Calculated properties

According to DFT (r2SCAN), the Pd-In-Zn compound PdIn3Zn4 (space group #123) has a volume per atom of 18.5 Å³/atom.
At the DFT (PBEsol) level, the Ag-In compound Ag5In (space group #187) shows a volume per atom of 17.7 Å³/atom.
According to DFT (PBEsol), Ga2N (space group P63mc) has a volume per atom of 12.4 Å³/atom.
According to MACE-MPA-0 (machine-learned potential), Li3SbTe4 (space group I-42m) has a volume per atom of 32.5 Å³/atom.
According to GFN1-xTB (tight binding), skippenite (Bi2Se2Te) (+1.5% biaxial strain parallel to (0001)) has a volume per atom of 27.6 Å³/atom. Measurements on unstrained Bi2Se2Te (R-3m) find a volume of 29.43 Å³/atom (diffraction).
According to DFT (r2SCAN), the Cd-Al compound CdAl2 (space group #225) has a volume per atom of 20.9 Å³/atom.
According to SevenNet-l3i5 (machine-learned potential), Mo2TaSiC4 (space group #156) (remark: doubtful: it relaxed to a cell whose proportions differ from the given one's by over 8%) has a volume per atom of 12.4 Å³/atom.
According to DFT (r2SCAN), Hg4BeSeTe4 (space group R3m) has a volume per atom of 31.7 Å³/atom.
According to SevenNet-l3i5 (machine-learned potential), L10 AlMn has a volume per atom of 13.2 Å³/atom.
At the HSE12s level, CuGeSbTe (space group R3m) shows a volume per atom of 27.4 Å³/atom.
According to PET-OMAD-S (machine-learned potential), ZnCdSeTe (space group #160) has a volume per atom of 28.0 Å³/atom.
At the DFT (r2SCAN) level, Zn5Cd2STe6 (space group #160) shows a volume per atom of 29.0 Å³/atom.